Formula & Space group & Case & Method & Result & observed \\
\hline
LuTaO4 & Cmc21 & +3% uniaxial strain along [001] & PBE0 & theoretical lowest direct band-gap energy E$_{dir}$ 6.054 eV & - \\
GaSCl & Amm2 & (001) biaxial strain, ε = +1.5% & HSE12 & theoretical lowest direct band-gap energy E$_{dir}$ 4.679 eV & - \\
CdZn2O3 & P3m1 & - & HSE06 & theoretical lowest direct band-gap energy E$_{dir}$ 1.168 eV & - \\
NaCaSbCl6 & P312 & - & r²SCAN & theoretical lowest direct band-gap energy E$_{dir}$ 3.642 eV & - \\
LiN3 & R-3m & - & PBEsol & theoretical lowest direct band-gap energy E$_{dir}$ 4.115 eV & - \\
ZnGeO3 & R32 & - & HSE06 & theoretical lowest direct band-gap energy E$_{dir}$ 3.896 eV & - \\
Sn2SeSO10 & C2, #5 & at 4.5 GPa & PBEsol & theoretical lowest direct band-gap energy E$_{dir}$ 2.407 eV & - \\
PbBiAsO5 & P-1 & - & HISS & theoretical lowest direct band-gap energy E$_{dir}$ 5.177 eV & - \\
BaZnGeS$_4$ & P2$_1$/m & - & HSE06 & theoretical lowest direct band-gap energy E$_{dir}$ 3.066 eV; optical transition energy (median) 7.450 eV & - \\
NaNCO & Cmcm & at 8 gigapascals & HSE06+D3 & theoretical lowest direct band-gap energy E$_{dir}$ 6.398 eV & - \\
Mg$_2$HgCdSe$_4$ & P3m1 & - & DD-PBE0 & theoretical lowest direct band-gap energy E$_{dir}$ 1.333 eV & - \\
Zr$_2$SOH$_2$Br$_2$ & Pm & - & DD-r²SCANH & theoretical lowest direct band-gap energy E$_{dir}$ 3.934 eV; optical transition energy (median) 7.173 eV & - \\
Ga$_2$Al$_2$NP$_3$ & P3m1 & uniaxial [0001] strain of +3%, laterally clamped & B3PW91 & theoretical lowest direct band-gap energy E$_{dir}$ 1.123 eV & - \\
BaGe$_3$Te$_4$ & Pm & - & rVV10 & theoretical lowest direct band-gap energy E$_{dir}$ 0.739 eV & - \\
Mn4Si7 & P-4c2 & +0.8% uniaxial strain along [001] & HISS & theoretical lowest direct band-gap energy E$_{dir}$ 1.494 eV & Mn4Si7 (P-4c2): smallest direct gap 0.9 eV (film, optical absorption) \\
C6H18AlCl3N2 & Pnma & +1% uniaxial strain along [100] & HSE06+D3 & theoretical lowest direct band-gap energy E$_{dir}$ 7.422 eV; E$_{strain}$ -0.012 meV per atom; uniaxial stress (tension positive) 0.055 GPa & - \\
double perovskite Sr$_2$YSbO$_6$ & - & at 8 gigapascals & optB88-vdW & theoretical lowest direct band-gap energy E$_{dir}$ 4.572 eV & - \\
CsKH$_2$Cl$_4$ & I422 & using the CsKH$_2$Br$_4$ cell parameters & TPSSh & theoretical lowest direct band-gap energy E$_{dir}$ 6.113 eV & - \\
PdS$_2$Br$_6$ & P-1 & at 8 gigapascals & B1WC & theoretical lowest direct band-gap energy E$_{dir}$ 1.740 eV & - \\
C$_7$H$_5$NO$_5$ & P-1 & (001) biaxial strain, ε = +0.75% & r²SCANh & theoretical lowest direct band-gap energy E$_{dir}$ 3.506 eV & - \\
MgSiCl$_6$ & R-3 & - & HSE06 & theoretical lowest direct band-gap energy E$_{dir}$ 4.495 eV & - \\
Hf$_2$ZrSnS$_8$ & P1 & - & r²SCAN+D3(BJ) & theoretical lowest direct band-gap energy E$_{dir}$ 1.124 eV & - \\
NaClF & I4/mmm & +1.6% biaxial strain in the (110) plane & HSE06 & theoretical lowest direct band-gap energy E$_{dir}$ 3.785 eV; E$_{strain}$ 0.625 meV per atom; mean in-plane normal stress in the tension-positive convention 0.578 GPa & - \\
S & P3221 & +1% uniaxial strain along [0001] & RS-DDH & theoretical lowest direct band-gap energy E$_{dir}$ 3.810 eV & - \\
Y$_2$Nb$_2$SiO$_9$ & C2/m & - & HSE06 & theoretical lowest direct band-gap energy E$_{dir}$ 1.442 eV & - \\
HT-CuCN & - & using the AgCN cell parameters & DD-PBE0 & theoretical lowest direct band-gap energy E$_{dir}$ 5.172 eV & - \\
zinc-blende MgSe & F-43m & +2.25% shear strain between [001] and [110] & WC & theoretical lowest direct band-gap energy E$_{dir}$ 2.394 eV & unstrained MgSe (zincblende, F-43m): band gap 4.0 eV \\
AgAuZnSiS4 & I-4 & - & MN15 & theoretical lowest direct band-gap energy E$_{dir}$ 3.630 eV & - \\
ZnS & P6$_3$mc & - & PBEsol & theoretical lowest direct band-gap energy E$_{dir}$ 2.100 eV & ZnS (zincblende, F-43m): band gap 3.68 eV (300 K) \\
In2AlP3 & Imm2 & on the lattice of In2AlAs3 & PBEsol & theoretical lowest direct band-gap energy E$_{dir}$ 0.650 eV & - \\
KCN$_5$O$_2$ & Cc & (001) biaxial strain, ε = -1.5% & mTASK & theoretical lowest direct band-gap energy E$_{dir}$ 3.975 eV & - \\
Sr$_2$Ca$_2$SiGe & Imma & (001) biaxial strain, ε = +1.5% & HSE06 & theoretical lowest direct band-gap energy E$_{dir}$ 1.109 eV; E$_{strain}$ 1.971 meV per atom; mean in-plane normal stress in the tension-positive convention 0.689 GPa & - \\